DD-r2SCANH predicts that rhombohedral Na$_{5}$H$_{4}$F (space group #166) (ε$_{biax}$ = +1% in the (0001) plane, all other strains zero) has a calculated electronic band gap of 6.44 eV. HSE06 predicts that monoclinic Ta$_{2}$V$_{2}$CrRh (space group #10) has a calculated electronic band gap of 0.00 eV. PBEsol+DMFT gives monoclinic PdNiGe$_{2}$ (space group #11) (-3.6% [001] uniaxial strain) a calculated electronic band gap of 0.00 eV. SCAN gives rhombohedral Pd$_{3}$Te$_{8}$ (space group #148) (pressure: 8 GPa) a calculated electronic band gap of 0.00 eV. HSE06+D3 predicts that trigonal Zr$_{2}$Sn$_{2}$S$_{5}$Se$_{3}$ (space group #156) (pressure: 4 GPa) has a calculated electronic band gap of 1.08 eV. DD-r2SCANH predicts that triclinic C$_{22}$H$_{18}$O$_{2}$ (space group #2) (pressure: 2 GPa) has a calculated electronic band gap of 4.23 eV. LDA predicts that rhombohedral Sc$_{4}$PtNi$_{2}$Ga (space group #166) has a calculated electronic band gap of 0.00 eV. PBEsol gives trigonal NiTi (space group #157) (+2% [0001] uniaxial strain) a calculated electronic band gap of 0.00 eV. Experimentally, unstrained NiTi (austenite, Pm-3m) has a band gap of 0 eV (metallic, no gap). PBEsol gives tetragonal Cr$_{2}$Pt$_{9}$Cu (space group #139) (I4/mmm ordering, 56% unlike pairs) a calculated electronic band gap of 0.00 eV. r2SCAN predicts that tetragonal Pd$_{8}$CuAuIn$_{6}$ (space group #139) (-1% [100] uniaxial strain) has a calculated electronic band gap of 0.00 eV. PBEsol+DMFT gives MgCuZn4O6 (space group P3) a calculated electronic band gap of 2.79 eV. CAM-B3LYP predicts that monoclinic Te$_{2}$O$_{2}$SeS (space group #6) (under biaxial strain of -1% in the (001) plane) has a calculated electronic band gap of 5.08 eV. TASK gives Fe2AlB2 (space group Cmmm) (+1.8% shear strain between [100] and [001]) a calculated electronic band gap of 0.00 eV. As measured, unstrained Fe2AlB2 (Cmmm) has a band gap of 0 eV (metallic, no gap). HSE06 predicts that tetragonal Ir$_{4}$MgZnAl$_{2}$ (space group #139) has a calculated electronic band gap of 0.00 eV. PBEsol+DMFT gives orthorhombic Cd$_{2}$LaRh (space group #63) a calculated electronic band gap of 0.00 eV. LDA predicts that tetragonal MnPd$_{3}$Ni$_{12}$ (space group #123) has a calculated electronic band gap of 0.00 eV. PBEsol+DMFT predicts that cubic NbRuCo$_{4}$ (space group #216) (under biaxial strain of +0.75% in the (111) plane) has a calculated electronic band gap of 0.00 eV. vdW-DF3-opt2 gives tetragonal Mg$_{2}$AuAlTe$_{4}$ (space group #121) (with the lattice vectors of Mg$_{2}$AgAlTe$_{4}$) a calculated electronic band gap of 1.08 eV. HSE06 gives Fe7GaN2 (space group P4/mmm) a calculated electronic band gap of 0.00 eV. HSE06 predicts that orthorhombic SrMg$_{2}$Pd (space group #63) has a calculated electronic band gap of 0.00 eV. LDA gives cubic ZrPd$_{3}$ (space group #221) (with the lattice vectors of YPd$_{3}$) a calculated electronic band gap of 0.00 eV. GAM predicts that GaSb2Se (space group R3m) (+5.4% shear strain between [0001] and [11-20]) has a calculated electronic band gap of 0.00 eV. HSE06 predicts that trigonal ordered In$_{0.5}$Ga$_{0.5}$P (space group #156) (ε$_{biax}$ = +3% in the (0001) plane, all other strains zero) has a calculated electronic band gap of 1.05 eV. When unstrained In0.5Ga0.5P (alloy, F-43m) is measured, the band gap is 1.9 eV (298 K, direct, disordered, lattice-matched to GaAs, spectroscopic ellipsometry). HSE12s predicts that rhombohedral Be$_{2}$Hg$_{3}$SSe$_{4}$ (space group #160) has a calculated electronic band gap of 0.79 eV. r2SCAN-L gives BaLaFeTaO6 (space group I-4) (-2.4% uniaxial strain along [100], other dimensions held) a calculated electronic band gap of 0.00 eV. PBEsol gives tetragonal TaTiCu (space group #129) a calculated electronic band gap of 0.00 eV. HSE06+D3 predicts that triclinic C$_{12}$H$_{14}$Cl$_{2}$N$_{2}$O$_{8}$ (space group #2) (pressure: 3 GPa) has a calculated electronic band gap of 4.75 eV. HSE06 predicts that Pd2AuAgSn4 (space group P-3m1) (+0.5% uniaxial strain along [0001]) has a calculated electronic band gap of 0.00 eV. LDA predicts that 15R-zinc sulfide (under biaxial strain of +3% in the (0001) plane) has a calculated electronic band gap of 2.05 eV. As measured, unstrained ZnS (zincblende, F-43m) has a band gap of 3.68 eV (300 K). HSEsol gives W2Zr2Se3Te5 (space group P3m1) (on the lattice of W2Mo2Se3Te5) a calculated electronic band gap of 0.00 eV. PBEsol+SOC predicts that tetragonal LaPb (space group #141) has a calculated electronic band gap of 0.00 eV. MGGAC gives a 2D sheet of USbAsO$_{6}$ (ε$_{biax}$ = +2% in plane) a calculated electronic band gap of 2.15 eV.